Simulation summary

| Formula | Symmetry | System | observed | Method | Volume [Å³ per atom] |
|---|---|---|---|---|---|
| CuW5 | Cmmm | - | - | PET-OMat-S (machine-learned potential) | 15.7 |
| Hf4SiC2P | P-6m2 | - | - | AM05 | 14.9 |
| Hg3Ga3Te2SeI3 | P31m | - | - | r2SCAN+D3(BJ) | 32.1 |
| AuKC2 | P42/mmc | (001) in-plane biaxial strain of -2.4% | - | DFT (r2SCAN) | 23.9 |
| ordered Sn0.375Si0.125Ge0.5 | Amm2 | - | - | MS-PBEl | 27.2 |
| In5B2NSb6 | R3m | - | - | DFT (r2SCAN) | 27.8 |
| Ni2PdMoGe2 | P4mm | uniaxial strain ∥ [001]: -1.5% | - | DFT-PBEsol | 13.3 |
| WSe2 | P42/mnm | - | WSe2 (P63/mmc): volume 20.26 Å³/atom (diffraction) | DFT-PBEsol | 20.9 |